Calculated properties

Task: estimate the PBE+D3(BJ) result for Cd$_{2}$PI (R3m, No. 160) (-1.5% (0001) biaxial strain).
Answer: volume 30.5 Å³ per atom

Task: estimate the PBE+U result for Ni$_{8}$GdP$_{5}$ (Pmmn, No. 59).
Answer: volume 12.5 Å³ per atom

Q: What does PET-MAD-S 1.6 (machine-learned potential) give for ordered Sc$_{0.25}$Al$_{0.75}$N (Pmm2, No. 25)?
A: The volume is 11.4 Å³ per atom.

Q: What does DFT (PBEsol) give for RuCo$_{3}$ (P$\bar{6}$m2, No. 187)?
A: The volume is 11.3 Å³ per atom.

Q: What does GFN1-xTB (tight binding) give for VTi$_{2}$CN$_{2}$ (C2/m, No. 12) (Immm-ordered)?
A: The volume is 8.7 Å³ per atom.

Q: What does DFT (PBE) give for Ta3NbO10 (Pmm2)?
A: The volume is 12.7 Å³ per atom.

Q: What does DFT-LDA give for TaHf$_{4}$ (P$\bar{3}$m1, No. 164) (at 0.5 gigapascals)?
A: The volume is 20.0 Å³ per atom.

Task: estimate the DFT (PBEsol) result for M'-TaYO$_{4}$ (-0.75% (001) biaxial strain).
Answer: volume 12.0 Å³ per atom
When unstrained TaYO4 (P2/c) is measured, the volume is 12.25 Å³/atom (diffraction).

Q: What does GFN1-xTB (tight binding) give for WZ AlAs?
A: The volume is 21.7 Å³ per atom.
Measurements on AlAs (F-43m) find a volume of 22.67 Å³/atom (diffraction).

Q: What does MACE-MPA-0 (machine-learned potential) give for Ta$_{2}$ZrCaO$_{8}$ (C2, No. 5) (-0.5% (100) biaxial strain)?
A: The volume is 12.0 Å³ per atom.

Task: estimate the DFT (PBEsol) result for rock-salt ScS (Fm$\bar{3}$m, No. 225).
Answer: volume 17.1 Å³ per atom
When it is measured, the volume is 17.23 Å³/atom (diffraction).

Task: estimate the PET-MAD-S 1.6 (machine-learned potential) result for InTaO4 (Cmmm) (+2% biaxial strain in the (100) plane).
Answer: volume 12.7 Å³ per atom
Measurements on unstrained InTaO4 (P2/c) find a volume of 11.98 Å³/atom (diffraction).

Task: estimate the DFT (PBEsol) result for MnCd$_{2}$SeTe$_{2}$ (Imm2, No. 44) (-1% (001) biaxial strain).
Answer: volume 30.5 Å³ per atom

Q: What does DFT-LDA give for BiSb$_{3}$Te$_{6}$ (R3m, No. 160)?
A: The volume is 31.8 Å³ per atom.

Task: estimate the PET-OMat-S (machine-learned potential) result for Co$_{6}$MoTa (P4/mmm, No. 123) (at 7.5 gigapascals).
Answer: volume 11.4 Å³ per atom

Task: estimate the DFT-LDA result for NbZrN$_{2}$ (P$\bar{6}$m2, No. 187).
Answer: volume 10.9 Å³ per atom

Task: estimate the MACE-MPA-0 (machine-learned potential) result for CrTiN2 (P4/mmm) (+2.4% uniaxial strain along [001]).
Answer: volume 8.9 Å³ per atom

Q: What does PBE+D3(BJ) give for AlB$_{2}$N$_{3}$ (P3m1, No. 156)?
A: The volume is 10.2 Å³ per atom.

Q: What does DFT (PBE) give for hcp Fe (P6$_{3}$/mmc, No. 194) (uniaxial strain ε = +1.5% along [11$\bar{2}$0]) (remark: doubtful)?
A: The volume is 10.2 Å³ per atom.
In experiments on unstrained Fe (Im-3m), the volume is 11.84 Å³/atom (diffraction).

Task: estimate the DFT (PBEsol) result for MgSiAs2 (P3m1).
Answer: volume 23.9 Å³ per atom

Q: What does DFT (PBEsol) give for SnAg$_{3}$ (Pm$\bar{3}$m, No. 221)?
A: The volume is 18.7 Å³ per atom.
Experimentally, SnAg3 (Pmmn) has a volume of 18.49 Å³/atom (diffraction).

Task: estimate the bond-order (force field) result for cadmoselite (CdSe) (-0.8% (11$\bar{2}$0) biaxial strain).
Answer: volume 27.4 Å³ per atom
Experiment gives unstrained CdSe (P63mc) a volume of 28.05 Å³/atom (diffraction).

Task: estimate the PET-OMAD-S+D3(BJ) (machine-learned potential) result for Mo2Se3Te (P3m1).
Answer: volume 19.6 Å³ per atom

Q: What does MACE-MPA-0 (machine-learned potential) give for YbSi (Cmcm, No. 63) (uniaxial strain ε = +1.6% along [100])?
A: The volume is 23.0 Å³ per atom.

Task: estimate the SevenNet-l3i5 (machine-learned potential) result for GaLiSe$_{2}$ (R3m, No. 160).
Answer: volume 24.3 Å³ per atom
As measured, GaLiSe2 (Pna21) has a volume of 22.98 Å³/atom (diffraction).

Q: What does DFT-LDA give for Cu3Au-type Pt$_{3}$Ni?
A: The volume is 13.7 Å³ per atom.

Task: estimate the PET-MAD-S 1.6 (machine-learned potential) result for Al$_{4}$CuTi (Cmme, No. 67).
Answer: volume 16.0 Å³ per atom

Task: estimate the DFT (PBE) result for TlZnScC$_{2}$ (P$\bar{4}$m2, No. 115).
Answer: volume 17.4 Å³ per atom

Task: estimate the PET-OMat-S (machine-learned potential) result for Pd$_{2}$HoCa (Fm$\bar{3}$m, No. 225) (+3% (001) biaxial strain) (remark: not the ground state).
Answer: volume 22.3 Å³ per atom

Q: What does DFT (PBE) give for ordered Hf$_{0.5}$Zr$_{0.5}$O$_{2}$ (C2/m, No. 12) (-0.5% (010) biaxial strain)?
A: The volume is 11.0 Å³ per atom.

Q: What does r²SCAN+D3(BJ) give for ordered Hg$_{0.5}$Zn$_{0.5}$SnO$_{2}$ (P4/nmm, No. 129)?
A: The volume is 15.1 Å³ per atom.

Q: What does DFT (PBEsol) give for PbHfBa$_{2}$O$_{6}$ (P4/mmm, No. 123)?
A: The volume is 15.0 Å³ per atom.